Computed values

Crystal & Space group & Case & Functional & Remark & Atomic volume [Å^3/atom] & observed \\
\hline
Rb2CsNbS4 & I-42m & - & SevenNet-0 (machine-learned potential) & doubtful: it relaxed to a cell whose proportions differ from the given one's by over 8% & 43.2 & - \\
Cd3Mg2S4Se & R3m, no. 160 & (10-10) in-plane biaxial strain of -0.75% & PBEsol & - & 24.3 & - \\
GeNTi2 & P6_3/mmc, no. 194 & - & PBEsol & - & 12.5 & - \\
Ta2V3Cr & R-3m & - & PBEsol & - & 14.3 & - \\
ordered Sn0.4Si0.1Ge0.5 & R3m, no. 160 & under 2 GPa pressure & PBEsol & - & 26.2 & - \\
orthorhombic tridymite (O2Si) & C222_1, no. 20 & - & non-SCC DFTB (tight binding) & - & 13.9 & volume = 15.08 Å³/atom (diffraction) \\
copper yttrium sulfide CuYS2 & Pnma, no. 62 & - & PBEsol & - & 19.5 & volume = 21.06 Å³/atom (diffraction) \\
BaBr2CdO2Pb & Cm, no. 8 & - & SevenNet-l3i5 (machine-learned potential) & - & 26.1 & - \\
roquesite (CuInS2) & - & - & B3LYP & - & 22.6 & volume = 21.20 Å³/atom (diffraction) \\
SrCuO2 & Cmmm & - & HSE06 & - & 13.2 & - \\
hafnium zirconium oxide Hf5ZrO6 & P-6, no. 174 & - & PBEsol & - & 12.3 & - \\
SrCdF4 & I41/a & - & r2SCAN & - & 14.6 & - \\
TiZn5 & Cmmm & - & r2SCAN & - & 14.4 & - \\
Nb-W-Ni-Al compound NbWNiAl3 & R3m, no. 160 & - & HSE06 & - & 14.1 & - \\
F3HLa4Se2Te2 & Cm, no. 8 & - & HSE06 & - & 22.4 & - \\
barium gold gallium germanide BaAu2GaGe & I-4m2, no. 119 & - & r²SCAN+SOC & - & 23.0 & - \\
AlBiGaSb & I2_12_12_1, no. 24 & - & PBEsol & - & 30.3 & - \\
Ag-Sn compound AgSn2 & I4/mcm, no. 140 & - & MS1 & - & 23.1 & - \\
V2CuS4 & Imm2 & - & HSEsol & - & 17.3 & - \\
Pb3Se5TeZn3 & P3m1, no. 156 & - & PET-OMAD-S (machine-learned potential) & - & 30.1 & - \\
InSnSb2 & Cmmm & - & PBEsol & - & 27.9 & - \\
cesium nickel fluoride Cs2NiF5 & P4/mmm, no. 123 & - & PBEsol & - & 20.4 & - \\
Ta-Mn compound Ta2Mn & P2_1/m, no. 11 & - & HSE06 & - & 15.6 & - \\
As4CdGe2Mg & I-4, no. 82 & under 3 GPa pressure & vdW-DF2 & - & 26.5 & - \\
NbCo2B4 & Immm & - & r2SCAN & - & 8.4 & - \\
half-Heusler RuTeZr & - & uniaxial [111] strain of +1.6% & PET-OMat-S (machine-learned potential) & - & 21.2 & - \\
Sc-Ir-Co-Al compound ScIrCoAl & F-43m, no. 216 & - & r²SCAN-L & - & 14.2 & - \\
thallium vanadium sulfide Tl3VS4 & I-43m, no. 217 & - & LDA & - & 24.3 & volume = 26.41 Å³/atom (diffraction) \\
lithium sodium silver selenide LiNaAg2Se2 & P-3m1, no. 164 & - & MS-PBEl & - & 20.9 & - \\
hafnium tin niobium selenide Hf2SnNbSe8 & P3m1, no. 156 & - & rVV10 & - & 25.4 & - \\
Ca-Y-Pt-Au compound CaY2Pt2Au & I4mm, no. 107 & - & MS-B86bl & - & 22.1 & - \\
Sr-Rh-Ni compound SrRhNi & Imma, no. 74 & - & r2SCAN & - & 17.7 & - \\